Formula; Space group; System; Theory; Remark; Result; experimental value
Mg2GaAl3O8; Cm; +0.75% uniaxial strain along [010]; GGA-PBEsol; -; "length of lattice vector a 16.86 angstrom; b-axis length 3.136 angstrom; lattice parameter c 5.370 angstrom; density ρ 3.851 g/cm^3; mean nearest-neighbour (NN) spacing 1.905 angstrom; shortest Al nearest-neighbour distance 1.760 angstrom"; -
RuPt; R-3m; (0001) plane strained biaxially by +1%; r²SCAN; -; "length of lattice vector a 2.763 angstrom; lattice parameter c 13.27 angstrom; density ρ 16.82 g/cm^3; mean nearest-neighbour (NN) spacing 2.727 angstrom; shortest Pt nearest-neighbour distance 2.727 angstrom; maximum distance from Pt to its first-shell neighbors 2.763 angstrom"; -
Pb3HfZr2O9; Cmmm; -; r²SCAN; -; "length of lattice vector a 5.863 angstrom; b-axis length 17.69 angstrom; lattice parameter c 4.134 angstrom; density ρ 8.727 g/cm^3; mean nearest-neighbour (NN) spacing 2.194 angstrom"; -
InBAsSb; R3m; -; PBE+D3(BJ); -; "length of lattice vector a 3.309 angstrom; lattice parameter c 26.47 angstrom; density ρ 6.397 g/cm^3; mean nearest-neighbour (NN) spacing 2.295 angstrom"; -
LaYAl2O6; I-42m; +2.4% biaxial strain in the (001) plane; GGA-PBEsol; -; "length of lattice vector a 5.384 angstrom; lattice parameter c 7.417 angstrom; density ρ 5.836 g/cm^3; mean nearest-neighbour (NN) spacing 1.999 angstrom; shortest Y nearest-neighbour distance 2.331 angstrom; maximum distance from Y to its first-shell neighbors 2.692 angstrom"; -
InSc3O6; Cm; (010) plane strained biaxially by +2.4%; GGA-PBE; -; "length of lattice vector a 12.29 angstrom; b-axis length 3.164 angstrom; lattice parameter c 7.007 angstrom; density ρ 4.397 g/cm^3; mean nearest-neighbour (NN) spacing 2.077 angstrom; shortest O nearest-neighbour distance 2.021 angstrom"; -
ZnSnO3 (zinc metastannate); C2/m; +2.4% axial strain in the [010] direction; GGA-PBEsol; -; "length of lattice vector a 12.70 angstrom; b-axis length 3.312 angstrom; lattice parameter c 6.046 angstrom; density ρ 6.257 g/cm^3; mean nearest-neighbour (NN) spacing 1.961 angstrom; shortest O nearest-neighbour distance 1.919 angstrom"; -
La2LuTaO7; Cmmm; -; GGA-PBE; -; "length of lattice vector a 7.497 angstrom; b-axis length 11.03 angstrom; lattice parameter c 3.914 angstrom; density ρ 7.650 g/cm^3; mean nearest-neighbour (NN) spacing 2.159 angstrom"; -
GaN (gallium nitride); -; (11-20) plane strained biaxially by +3%; GGA-PBEsol; -; "length of lattice vector a 3.242 angstrom; lattice parameter c 5.341 angstrom; density ρ 5.860 g/cm^3; mean nearest-neighbour (NN) spacing 1.964 angstrom; shortest Ga nearest-neighbour distance 1.964 angstrom; maximum distance from Ga to its first-shell neighbors 1.995 angstrom"; unstrained GaN (hexagonal, P63mc): a = 3.18, c = 5.17 Å (300 K), density 6.1 g/cm³ (293 K)
InVP2I2; Pm; -; PBE+D3(BJ); -; "length of lattice vector a 5.920 angstrom; b-axis length 3.760 angstrom; lattice parameter c 6.701 angstrom; density ρ 5.362 g/cm^3; mean nearest-neighbour (NN) spacing 2.554 angstrom; lattice parameter β (conventional cell) 91.03 degrees"; -
Hf5CN4; R-3m; -; GGA-PBEsol; -; "length of lattice vector a 3.201 angstrom; lattice parameter c 39.08 angstrom; density ρ 13.80 g/cm^3; mean nearest-neighbour (NN) spacing 2.251 angstrom"; -
In2Al4As4BiP; P3m1; at 4.5 GPa; r²SCAN; -; "length of lattice vector a 4.047 angstrom; density ρ 5.069 g/cm^3; mean nearest-neighbour (NN) spacing 2.451 angstrom; shortest Al nearest-neighbour distance 2.319 angstrom; maximum distance from Al to its first-shell neighbors 2.678 angstrom; change in cell volume -6.172 %"; -
HfTi2NbSi8; Amm2; (001) plane strained biaxially by +1.5%; GGA-PBEsol; -; "length of lattice vector a 7.289 angstrom; b-axis length 3.602 angstrom; lattice parameter c 13.57 angstrom; density ρ 5.516 g/cm^3; mean nearest-neighbour (NN) spacing 2.537 angstrom; shortest Hf nearest-neighbour distance 2.678 angstrom"; -
Fe3CoPt4; C2/m; -; GGA-PBE; -; "length of lattice vector a 9.279 angstrom; b-axis length 5.438 angstrom; lattice parameter c 4.639 angstrom; density ρ 15.03 g/cm^3; mean nearest-neighbour (NN) spacing 2.674 angstrom; lattice parameter β (conventional cell) 108.2 degrees"; -
LaLuAl2O6; I-42m; -; GGA-PBE; -; "length of lattice vector a 5.293 angstrom; lattice parameter c 7.563 angstrom; density ρ 7.271 g/cm^3; mean nearest-neighbour (NN) spacing 2.002 angstrom"; -
TaAs; I41md; -; r²SCAN; -; "length of lattice vector a 3.444 angstrom; lattice parameter c 11.73 angstrom; density ρ 12.21 g/cm^3; mean nearest-neighbour (NN) spacing 2.612 angstrom"; a = 3.435, c = 11.641 Å (body-centered tetragonal)
SnSSe; Cm; (100) plane strained biaxially by +1.2%; PBE+D3(BJ); -; "length of lattice vector a 13.46 angstrom; b-axis length 3.804 angstrom; lattice parameter c 8.860 angstrom; density ρ 5.204 g/cm^3; mean nearest-neighbour (NN) spacing 2.627 angstrom; shortest Sn nearest-neighbour distance 2.571 angstrom"; -
MgZnSi2N4; Pc; -; GGA-PBE; -; "length of lattice vector a 5.053 angstrom; b-axis length 5.292 angstrom; lattice parameter c 8.148 angstrom; density ρ 3.917 g/cm^3; mean nearest-neighbour (NN) spacing 1.832 angstrom; lattice parameter β (conventional cell) 128.2 degrees"; -
CsAsF6 (cesium hexafluoroarsenate); R-3; -; GGA-PBEsol; doubtful; length of lattice vector a 7.768 angstrom; a = 7.723 Å (single crystal, single-crystal X-ray diffraction)
NiAuCu2In2; P3m1; -; GGA-PBEsol; -; "length of lattice vector a 4.390 angstrom; lattice parameter c 5.422 angstrom; density ρ 11.24 g/cm^3; mean nearest-neighbour (NN) spacing 2.621 angstrom"; -
cinnabar-type mercury selenide; -; -; GGA-PBEsol; -; "length of lattice vector a 4.263 angstrom; lattice parameter c 9.688 angstrom; density ρ 9.135 g/cm^3; mean nearest-neighbour (NN) spacing 2.550 angstrom"; HgSe (tiemannite, F-43m): density 8.266 g/cm³
CuAg3O2; R-3m; -; GGA-PBE; -; "length of lattice vector a 6.998 angstrom; lattice parameter c 7.305 angstrom; density ρ 6.740 g/cm^3; mean nearest-neighbour (NN) spacing 1.965 angstrom"; -
Cu3AsSe4; I-42m; -1.5% axial strain in the [001] direction; GGA-PBEsol; -; "length of lattice vector a 5.573 angstrom; lattice parameter c 10.81 angstrom; density ρ 5.750 g/cm^3; mean nearest-neighbour (NN) spacing 2.374 angstrom; shortest Se nearest-neighbour distance 2.357 angstrom; maximum distance from Se to its first-shell neighbors 2.469 angstrom"; unstrained Cu3AsSe4 (I-42m): a = 5.57, c = 10.957 Å (298 K), density 5.74 g/cm³ (298 K, pycnometric)
SiGe; Iba2; -; r²SCAN; -; "length of lattice vector a 6.787 angstrom; b-axis length 6.795 angstrom; lattice parameter c 6.791 angstrom; density ρ 4.272 g/cm^3; mean nearest-neighbour (NN) spacing 2.368 angstrom"; -